DFT results

Calculations on Ga4InP5(11-20) surface (R3m) (3.9 Å thick layer) with DFT (PBEsol) yield an ionization potential of 5.6 eV.
Calculations on CoFe3(010) surface (Immm) (7.9 Å thick layer) with r2SCAN meta-GGA yield a mean density of states in a window of roughly ±0.2 eV centred on EF of 0.622 states/eV per atom, a DOS spin polarization near EF of -58.70 % and a maximum local spin moment of 2.914 μB.
With DFT (PBEsol), we obtain for the (100) surface of ZrCuSiAs (P4/nmm) (3.6 Å film) a workfunction of 4.8 eV.
With DFT-LDA, we obtain for InScO3 (R-3) an elastic constant C13 of 128.7 GPa, an elastic constant C33 of 246.6 GPa, an elastic constant C44 of 77.05 GPa, a ν (Hill average) of 0.324, a vL (polycrystal) of 7.063 km s⁻¹ and a S-wave velocity of the polycrystalline material of 3.602 km s⁻¹.
With optB88-vdW, we obtain for HfTi3CN3 (R3m) a mean density of states in a window of roughly ±0.4 eV centred on EF of 0.365 states/eV per atom.
Calculations on ZrSnS2Se2 (Pm) with rev-vdW-DF2 (remark: without LO-TO splitting) yield a highest Γ-point phonon frequency of 315 1/cm.
With DFT-LDA, we obtain for a silicon-on-aluminum substitution in AlInTi4C2 (P-6m2) (1 out of 4) a lattice parameter a of 3.048 Å, a lattice parameter c of 13.56 Å, a doped-site bond distance d_avg, averaged over the 12 nearest neighbours of 2.913 Å and a relative change in volume per atom of -1.042 %.
Calculations on the (10-10) surface of CsInI2 (P-3m1) (13.4 Å film) with DFT (PBE) yield a conduction band minimum below the vacuum level of 2.7 eV.
Calculations on a freestanding sheet of boron nitride (BN) (P-6m2) (2 layers thick) with vdW-DF-cx (remark: doubtful) yield an ionization potential of 6.1 eV.
Calculations on the (001) facet of cadmium antimonide (CdSb) (Pbca) (4.4 Å thick layer) with r2SCAN meta-GGA yield an ionization potential of 4.7 eV.
Calculations on Cu2Au (P-3m1) with DFT-LDA yield a lattice parameter a of 2.712 Å, a lattice parameter c of 6.189 Å, a density ρ of 13.64 g/cm^3, a mean nearest-neighbor separation of 2.513 Å and a closest atom–atom distance of 2.435 Å.
With r2SCAN meta-GGA, we obtain for CdPbSSe(11-20) surface (R3m) (10.6 Å thick layer) an ionization potential of 5.4 eV.
Calculations on Al7Ga(11-20) surface (R-3m) (4.1 Å thick layer) with PET-MAD-S 1.6 (machine-learned potential) yield a specific surface energy of 1.0 J/m2.
Calculations on Al2AsSb (Cm) with DFT (PBE) yield an electron band mass of 0.32 m0.
With DFT (PBEsol), we obtain for Ir2SbAsS2 (P2_1) an electron band mass of 0.57 m0.
With PET-OMAD-S (machine-learned potential), we obtain for AlGa3N4 (Pm) a volume of 11 Å³/atom.
With r2SCAN+rVV10, we obtain for a sheet of CdI2-type GeI2 (P-3m1) (2 layers) an ionization potential of 6.0 eV.
Calculations on a freestanding sheet of Ga2In2Te2SeS with r2SCAN meta-GGA yield an E_form of -0.5 eV/atom.
Calculations on Y3ScB8 (P6/mmm) with r2SCAN meta-GGA yield a density ρ of 4.726 g/cm^3, a mean nearest-neighbor separation of 2.129 Å, a lattice parameter a of 6.528 Å, a lattice parameter c of 3.791 Å, an average distance from Y to its 12 nearest neighbors of 2.684 Å and an average distance from Sc to its 12 nearest neighbors of 2.641 Å.
With r2SCAN meta-GGA, we obtain for FeBi2ScO6 (R3) (remark: not the ground state) a maximum local spin moment of 3.869 μB.
Calculations on a freestanding sheet of SnSSe (Cm) (1L) with HSE06@PBE yield a computed energy band gap of 1.6 eV. In the lab, SnSSe (alloy, P-3m1) shows a band gap of 1.59 eV (nanostructure, diffuse reflectance).
Calculations on wurtzite zinc(II) oxide(10-10) surface (P6_3mc) (5.6 Å thick layer) with Tersoff (force field) yield a specific surface energy of 0.6 J/m2.
With revPBE+D3(BJ), we obtain for a (010)-oriented film of strontium chloride (SrCl2) (thickness ~13 Å, F replacing the outermost Cl atoms) a conduction band minimum below the vacuum level of 1.2 eV.
With DFT (PBEsol), we obtain for P substituting for Si (site 5 of 8) in SnGe3Si8 (P3m1) (1 in 24) a lattice parameter a of 3.935 Å, a lattice parameter c of 19.46 Å, a doped-site bond distance d_avg, averaged over the 4 nearest neighbours of 2.397 Å and a relative change in volume per atom of -0.073 %.